crystal; symmetry; case; experiment; theory; remark; theoretical energy gap [eV]
Nb2Al3; C2/m, no. 12; (110) face, 9.7-Å-thick slab; -; r²SCAN; -; 0.00
zircon-type LuVO4; I4_1/amd, no. 141; (100) face, 7.0-Å-thick slab; LuVO4 (I41/amd): optical gap = 3.76 eV (at an unstated temperature, by optical absorption, on a single crystal); HISS+SOC; -; 5.51
Ti3Co3Pt2Al2; C2/m; -; -; r²SCAN; -; 0.00
CsVO3; Pbcm, no. 57; (010) face, 18.2-Å-thick slab; bulk CsVO3 (Pbcm): optical gap = 3.4 eV (absorption edge, approximate); HSEsol; -; 4.42
InGaNb2O8; P2, no. 3; -; -; HSE06; -; 4.72
Ni3Ge2; R-3m; (0001) surface, 6.1 Å film; -; TASK; -; 0.00
Mg6YSc3Co4; Cm, no. 8; -; -; HSE06; -; 0.00
ZnInNO; Pca21; -; -; HISS; -; 2.08
Ti5Fe4Rh; P4/mmm; (110) surface, 4.2 Å film; -; r²SCAN; doubtful; 0.00
NbRu3Ge2; P4/mmm, no. 123; (110) face, 10.6-Å-thick slab; -; TASK; -; 0.00
SrBiO2Br; P2_1/m, no. 11; -; -; HSE06; -; 4.62
BeZn3SeTe3; Cm, no. 8; -; -; HSE06; -; 1.98